DFT results

zinc-blende boron arsenide, -1.2% equibiaxial strain in (110) by MACE-MPA-0 (machine-learned potential) → energy relative to the unstrained structure 4.028 meV/atom, mean in-plane stress σ_∥ (positive = tensile) -3.946 GPa
Al2PSb (P-4m2) by PBE0@PBE → computed bandgap 1.85 eV
TiP-type zirconium monoarsenide, P = 4 GPa by r2SCAN+SOC → density of states N(E) averaged over approximately E_F ± 0.2 eV 0.303 states/eV per atom
AlBN2 (R3m, rhombohedral), -2% equibiaxial strain in (11-20) by PBEsol → strain perpendicular to the (11-20) plane 1.356 %
body-centered tetragonal indium, P = 1 GPa by WC → product of resistivity and electron mean free path in the ab plane 6.686 10⁻¹⁶ Ω m², ρ × λ parallel to the c axis 7.499 10⁻¹⁶ Ω m²
InBNP (R3m, rhombohedral) by PBEsol → average volume per atom 13.7 Å³/atom
AlBNAs (R3m, rhombohedral), -3% equibiaxial strain in (0001) by PBEsol → G_Hill 92.92 GPa, polycrystalline Young's modulus (Hill) 238.3 GPa, C11 362.5 GPa, C12 107.4 GPa, C13 81.31 GPa, C33 376.7 GPa
Nb3HfB8 (P6/mmm, hexagonal) by PET-OMAD-S (machine-learned potential) → E_form -0.86 eV/atom
Zn2MgO3 (I-4m2, tetragonal) by GW (G₀W₀@PBE) → computed bandgap 2.97 eV; vs measured: Zn2MgO3 (alloy, P63mc): band gap 3.99 eV (film, optical transmission)
Li3AuO (Pm-3m) by r2SCAN → average volume per atom 12.0 Å³/atom
CaGaC (P4/nmm) by PBEsol (remark: without LO-TO splitting) → highest optical phonon frequency at Γ 638 cm⁻¹
VWC (I-4m2) by PET-MAD-S 1.6 (machine-learned potential) → G_Hill 104.7 GPa, polycrystalline Young's modulus (Hill) 275.8 GPa, C11 492.6 GPa, C12 179.1 GPa, C13 151.4 GPa, C33 351.7 GPa
MgNaAs (P4/nmm, tetragonal) by PBEsol → average volume per atom 22.8 Å³/atom; vs measured: volume 23.26 Å³/atom (diffraction)
Zn2HgS2Te (P3m1, trigonal) by PBEsol → calculated density 5.992 g cm⁻³, mean nearest-neighbor separation 2.428 Å, a-axis lattice constant 4.085 Å, lattice constant c 10.03 Å, average of the 4 shortest interatomic distances from the Hg site 2.537 Å
spinel magnesium orthogermanate by PBEsol → directional harmonic mean hole mass ⟨1/m_h*⟩⁻¹ 0.891 m_e
fluorite-type In2Au by PBEsol → average volume per atom 23.3 Å³/atom; vs measured: volume 22.91 Å³/atom (diffraction)